Calculated properties

monoclinic K₂HgSiO₄ [C2] by LDA => magnetic moment 0.00 μB per atom
ZnSe:Li (N_Li = 10^17.05 cm⁻³, T_growth = 720 °C, anion share = 1) by our DFT code (r2SCAN) => log10 of the holes per cm³ 17.24, acceptor level 0.0820 eV, log10 of the compensating charge per cm³ 13.31, supersaturation -0.995 eV
tetragonal Sc₂Hf₄Si₃ [I4/mcm] by r2SCAN => formation energy -0.70 eV per atom
white tin (tin), (101)-oriented surface by r2SCAN => surface energy 0.46 J/m²; vs lab value: Sn (I41/amd): mean surface energy = 0.685 J/m² (in Sn vapour, wire stretching)
hexagonal BaGeSi₃O₉ [P-6c2] by r2SCAN => calculated least direct gap 5.06 eV
tetragonal Ca₂MgGa₂ [P4/mbm] by r2SCAN => volume 25.4 Å³ per atom
rhombohedral ordered ThSe₀.₅S₀.₅ [R-3m] by r2SCAN => density 9.61 g/cm³, energy above competing phases -1 meV/atom, cohesive energy 6.22 eV/atom, states at Fermi level 0.70 per eV per atom
trigonal Gd₂ZrC₂Cl [P-3m1] by r2SCAN => volume 17.5 Å³ per atom
rhombohedral AcWN₃ [R3c] by r2SCAN => volume 13.6 Å³ per atom
ThNCl [P4/nmm] by HSE06 => calculated least direct gap 3.92 eV
orthorhombic CaLaAgSi₂ (010) [Cmcm] by r2SCAN => work function 2.04 eV
rhombohedral Ba₂PI [R-3m] by r2SCAN+rVV10 => density 4.50 g/cm³, energy above competing phases -84 meV/atom, cohesive energy 4.07 eV/atom; vs lab value: density = 4.48 g/cm³ (anti-α-NaFeO2 type)
surface with H₃CO–Si(O)–O–Si–H dimers at a strain of +1% by PBE => strain and crowding energy 0.54 eV per dimer
AgMgVO4 [Pnma] by r2SCAN => volume 12.0 Å³ per atom
GaAs doped to 10^19.6 cm⁻³ with beryllium, grown at 900 °C in 10^−1 bar of hydrogen with the anion chemical potential a fraction 0.62 of the way from the anion-poor to the anion-rich limit, and subsequently annealed at 725 °C by HSE (33% exact exchange) defect energies in mass action (remark: in holes, at the solubility limit) => log10 of the doping limit per cm³ 20.07
CuSbI [R-3m] by HSE06+D3 => calculated least direct gap 1.65 eV, density 6.23 g/cm³
tetragonal ErTaOs₂ (001) [P4/mmm] by RPBE => energy of N2's fragments side by side in RPBE -1.23 eV
carbon in −1.5%-strained Al₁₇Ga₂₉B₂N₄₈ by our DFT code (r2SCAN, Freysoldt) => (+/−) depth 0.0679 eV, correlation energy U -0.0487 eV
K2Cu3Se3 [P4/nmm] by PBE => volume 22.8 Å³ per atom
monoclinic CsSiN₂H (010) [C2/c] by r2SCAN+rVV10 => ionization energy 1.84 eV
trigonal NaCoS₂ [P-3m1] by r2SCAN+rVV10 => formation energy -0.85 eV per atom
KB4O6Br [P3] by r2SCAN => volume 20.5 Å³ per atom
hexagonal LaMg₂ [P6₃/mmc] by r2SCAN => formation energy -0.14 eV per atom
orthorhombic SrLaNi₂N₂ [Pmn2₁] by r2SCAN => calculated band gap 0.00 eV
orthorhombic PrFeB₄ [Pbam] by r2SCAN => density 6.29 g/cm³, states at Fermi level 0.199 per eV per atom
hexagonal BaYGa₄ [P6/mmm] by PBE => magnetic moment 0.00 μB per atom
orthorhombic LaZn₂ [Imma] by r2SCAN => formation energy -0.40 eV per atom; vs lab value: formation enthalpy = -101 kJ/mol (give or take 0.061, at 298 K, by solution calorimetry in tin)
gallium-doped germanium grown at 900 °C with a dopant concentration of 10^19.9 cm⁻³ by VASP (PBEsol) => log10 of the holes per cm³ 19.90, acceptor level 0.00790 eV
WS₂:Nb (N_Nb = 10^20.7 cm⁻³, T_growth = 1100 °C, anion share = 0.7) by HSE06 defect energies with mass action (remark: in holes, at the solubility limit) => log10 of the doping limit per cm³ 20.60
rhombohedral LaCuS₂ [R-3m] by r2SCAN+rVV10 => magnetic moment 0.00 μB per atom
hexagonal KPtSb [P6₃/mmc] by PBE => density 6.28 g/cm³, cohesive energy 3.42 eV/atom, states at Fermi level 0.80 per eV per atom
orthorhombic HfIrSi (201) [Pnma] by r2SCAN => work function 4.17 eV